Computed values

When the (0001) facet of Nb3Te4 in P63/m (d_slab = 5.5 Å) is calculated with optB88-vdW, the work function is 4.70 eV.
When ordered Ga0.8Al0.2P in I-4m2 is calculated with PBEsol (remark: doubtful), the CBM effective mass is 0.34 mₑ.
When Cd6SeS5 in P31m is calculated with PBEsol, the hole effective mass (harmonic mean over directions) is 0.290 mₑ, the Voigt–Reuss–Hill shear modulus is 16.90 GPa, the Hill Young's modulus E_H is 46.31 GPa, the highest zone-center phonon frequency of the computed cell is 291.4 cm-1, the CdSe–CdS mixing energy (P63mc endmembers as reference) is 1.888 meV atom⁻¹ and the Poisson's ratio (Hill) is 0.370.
We ran HSE06@PBE on YH3O3 in P63/m and found that its calculated energy band gap is 5.90 eV.
When Ge replacing Ga (next to 1 Ga and 3 Se) in ordered GaSe0.5S0.5 in P-6m2 (1/16 substitution) is calculated with PBE+D3(BJ) (remark: doubtful), the energy of substitution is 1.57 eV.
When NaLiSrGeS4 in I-4 is calculated with PET-OMAD-S (machine-learned potential), the θ_D from elastic constants is 246.8 K.
When the (010) facet of TiTaSi4 in P21/m (d_slab = 3.6 Å) is calculated with rSCAN, the electronic DOS in a window of about ±0.2 eV centered on the Fermi energy is 0.493 states/eV per atom.
We ran PBE on Y2CeH9 in P-3m1 and found that its largest single-site spin moment (m_max) is 0.754 Bohr magnetons.
When the (11-20) facet of ordered PbS0.8Te0.2 in R-3m (d_slab = 8.6 Å) is calculated with optB86b-vdW, the E_vac − E_VBM is 4.85 eV.
We ran HSE06@PBE on the (100) surface of ZrO2 in Pca21 (8.0 Å film) (remark: doubtful: the cells may differ in a second way, such as a distortion that only some of them made, so their differences needn't come from the stated change) and found that its calculated E_g (direct) is 5.589 eV. Experiment gives bulk ZrO2 (monoclinic, P21/c) a smallest direct gap of 5.3 eV (electron energy loss spectroscopy).
We ran r2SCAN+rVV10 on a sheet of BiSbSTe2 in R3m (3 layers) (remark: doubtful) and found that its E_vac − E_VBM is 5.77 eV.
When the (100) facet of theta-Al2O3 (d_slab = 5.7 Å) is calculated with HSE06@PBE, the electron affinity is 2.08 eV. Experimentally, Al2O3 (phase not stated) has an electron affinity of 1.92 eV.
We ran PBE on Sn2Si2GeC3 in Cm and found that its E_form is 0.56 eV/atom.
We ran PBE on As replacing Si in Pt3PdSi2 in C222 (25% As substitution) and found that its electronic DOS in a window of about ±0.4 eV centered on the Fermi energy is 0.313 states/eV per atom.
When the neutral Nb vacancy (site 1 of 4) in ordered NbAs0.25P0.75 in Pmm2 (periodic cell with 32 atoms) is calculated with r2SCAN, the mean outward relaxation of the nearest neighbours around the defect is -0.004 Å and the maximum host-atom displacement is 0.059 Å.
When a two-dimensional (2D) nanosheet of ordered WS1.5Se0.5 in Pmn21 (layer count 3) is calculated with HSE06, the calculated energy band gap is 1.39 eV.
When a (100)-oriented film of TiMoSi2 (about 8 Å thick, orientation given in the ordered crystal's axes, with tantalum in place of the outermost titanium) is calculated with PBE+rVV10L, the electronic DOS in a window of about ±0.2 eV centered on the Fermi energy is 0.599 states/eV per atom.
We ran PET-MAD-S 1.6 (machine-learned potential) on the (010) surface of SrPb in Cmcm (12.2 Å film) and found that its surface formation energy is 0.34 J/m^2.
We ran EAM (force field) on Co3Al4 in Cm and found that its Voigt–Reuss–Hill shear modulus is 39.66 GPa, its Hill Young's modulus E_H is 104.0 GPa, its Poisson's ratio (Hill) is 0.311, its longitudinal sound speed in the polycrystalline material is 5.510 km/s, its S-wave velocity of the polycrystalline material is 2.884 km/s and its θ_D from elastic constants is 396.9 K.
When Sn replacing Al in ScAlAs2 in R-3m (1/7 substitution) is calculated with LAK, the electronic DOS in a window of about ±0.4 eV centered on the Fermi energy is 0.194 states/eV per atom.
We ran PBE+D3(BJ) on In3Al2GaS3Se3 in Cm and found that its CBM effective mass is 0.18 mₑ.
We ran LDA on the (11-20) surface of AlInO3 in R3c (10.4 Å film) and found that its E_vac − E_VBM is 6.97 eV.
When a two-dimensional (2D) nanosheet of rhombohedral WS2 (layer count 2) is calculated with r2SCAN (remark: doubtful), the electron affinity is 3.88 eV.
We ran PET-OMAD-S (machine-learned potential) on the neutral In self-interstitial in Mg5In in P-62m (Mg-rich case, periodic cell with 36 atoms) and found that its formation energy E_f is 2.07 eV.
We ran r2SCAN on a (10-10)-oriented film of PdAuSn2 (around 15 Å in thickness) and found that its work function is 4.38 eV.
We ran PBEsol on the (10-10) surface of Zr3Te2S in R32 (3.7 Å film) (remark: doubtful: it includes the strain energy of another functional's geometry) and found that its surface formation energy is 1.07 J/m^2.
We ran optB88-vdW on 2H-WTe2 and found that its E_form is 0.03 eV/atom. In the lab, WTe2 (Pmn21) shows a formation enthalpy of -38 kJ/mol (single crystal, 298.15 K, fluorine combustion calorimetry).
We ran optB88-vdW on As replacing Te (site 1 of 3) in ordered MoSe0.5Te1.5 in P3m1 (1/12 substitution) and found that its calculated widest DOS gap near the Fermi level E_F is 0.398 eV and its calculated HOMO-LUMO energy gap ΔE_HL is 0.000 eV.
We ran PET-OMAD-S+D3(BJ) (machine-learned potential) on a two-dimensional (2D) nanosheet of InGaSSe in Cm (layer count 2) and found that its cleavage energy is 0.49 J/m^2.
We ran PBEsol on Ca2AgGe in Amm2 and found that its E_form is -0.45 eV/atom.
When Bi replacing Sn in AgCuNiSn in F-43m (1/8 substitution) is calculated with PBEsol, the unit-cell edge length a is 6.189 Å, the average nearest-neighbor distance at the 8-coordinate dopant site is 2.746 Å and the relative change in mean atomic volume is 1.191 %.
We ran r2SCAN+SOC on neutral antisite Hf on the Nb sublattice in HfNbCN in R3m (28-atom host supercell, chemical potentials taken from the elemental phases) (remark: doubtful: it includes the strain energy of another functional's geometry) and found that its formation energy E_f is -1.31 eV.